When zircon-type bismuth vanadate is calculated with DD-r2SCANH, the calculated minimum direct energy gap is 4.230 eV. When In4Al3P6Sb (Cm) is calculated with DD-RSH-CAM, the calculated minimum direct energy gap is 1.793 eV. We ran GGA-PBEsol on KRbMg₃GeP₄ (P2, No. 3) (uniaxial ε_[001] = +2.4%, ε⊥ = 0) and found that its calculated minimum direct energy gap is 1.209 eV. When Pb₃CdTe₄ (C2/m, No. 12) is calculated with GGA-PBEsol, the calculated minimum direct energy gap is 0.927 eV. When CdHg₂ZnTe₄ (P-4m2, No. 115) ((110) plane strained biaxially by +1%) is calculated with HSE, the calculated minimum direct energy gap is 0.677 eV, the strain-induced change in total energy is 0.982 meV per atom and the avg. in-plane stress (+ = tension) is 0.463 GPa. When HfTiO4 (I41/amd) (on the lattice of HfSiO4) is calculated with HSE, the calculated minimum direct energy gap is 5.788 eV. When InGa₃N₄ (Amm2, No. 38) ((001) plane strained biaxially by +2%) is calculated with MVS, the calculated minimum direct energy gap is 1.500 eV. Measurements on InGa3N4 (alloy, P63mc) find a band gap of 2.55 eV (film, 105 nm, 295 K, optical transmission). We ran DD-RSH-CAM on Na₆OTe₂ (P-3m1, No. 164) and found that its calculated minimum direct energy gap is 3.175 eV. When MgPb₂SnSe₄ (C2/m, No. 12) (at 3 GPa) is calculated with M06-HF, the calculated minimum direct energy gap is 4.622 eV. When AgCuCdSnSeS₃ (P1, No. 1) ((010) plane strained biaxially by -3%) is calculated with HSE, the calculated minimum direct energy gap is 1.131 eV, the strain-induced change in total energy is 10.17 meV per atom and the avg. in-plane stress (+ = tension) is -2.263 GPa. When Li₄TiS₄ (I-42m, No. 121) is calculated with HSE12s, the calculated minimum direct energy gap is 4.053 eV. When Ga₅PAs₃Sb (Imm2, No. 44) is calculated with HSE, the calculated minimum direct energy gap is 1.168 eV. We ran HSEsol on K3NaO2 (P-4m2) and found that its calculated minimum direct energy gap is 2.997 eV. When CdGaAlSSe₃ (P1, No. 1) is calculated with HSE12, the calculated minimum direct energy gap is 3.288 eV, the direction-averaged hole mass mh (harmonic mean) is 0.494 m₀, the polycrystalline shear modulus in the Voigt-Reuss-Hill approximation is 21.71 GPa, the E_Hill is 54.75 GPa, the νH is 0.261 and the longitudinal acoustic velocity (polycrystalline average) is 3.873 km s⁻¹. We ran PBEsol+D3(BJ) on Li4OBr2 (I4/mmm) and found that its calculated minimum direct energy gap is 4.545 eV. We ran HSE on SrMgNH (R3m, No. 160) and found that its calculated minimum direct energy gap is 3.045 eV.